crystal  symmetry  system  theory  remark  result  expt.
R8 germanium  -  -  GGA-PBEsol  -  density ρ 5.882 g/cm³; mean nearest-neighbour (NN) spacing 2.481 Å; lattice constant a 9.848 Å; lattice parameter c 5.859 Å; ⟨dNN⟩ (Ge site, 4-fold coordination) 2.489 Å  Ge (Fd-3m): density 5.323 g/cm³ (at STP)
trigonal Li2Pb2Mg2O5  #164  -  GGA-PBEsol  doubtful: the gap is so narrow that the bands may be inverted  electron effective mass m* 0.47 mₑ  -
rhombohedral ordered InGa0.5Al0.5O3  #146  -  SevenNet-0+D3(BJ) (machine-learned potential)  -  elastic stiffness constant C44 65.89 GPa; ν_VRH 0.327; longitudinal sound speed in the polycrystalline material 6.629 km s⁻¹; transverse sound velocity vt of the polycrystalline aggregate 3.361 km s⁻¹; Debye temperature derived from elastic moduli 503.3 K  -
monoclinic Ta2N2PCl  #7  +1% biaxial strain parallel to (010)  PET-MAD-S 1.6 (machine-learned potential)  -  strain energy per atom 2.671 meV/atom; ⟨σ∥⟩ (tension positive) 2.863 GPa  -
rhombohedral Ga5ScN6  #146  lattice fixed to that of Ga5AlN6  GFN1-xTB (tight binding)  without LO-TO splitting  ω_max(Γ) 490 1/cm  -
AuZnAl  F-43m  on the lattice of PtZnAl  GGA-PBEsol  -  mean density of states in a window of roughly ±0.2 eV centred on EF 0.325 states/eV per atom; average vF 12.28 10⁵ m/s  -
monoclinic Ba2BiTaO6  #12  -1% biaxial strain parallel to (100)  HSE06@PBE  doubtful: the step to a band edge, which was taken from another method's bands, may not hold here  calculated energy gap 3.59 eV  Ba2BiTaO6 (R-3): band gap 3.2 eV (film, 40 nm, optical absorption)
trigonal SnSi4C3Ge2  #156  -  optB86b-vdW  -  mean density of states in a window of roughly ±0.2 eV centred on EF 0.233 states/eV per atom  -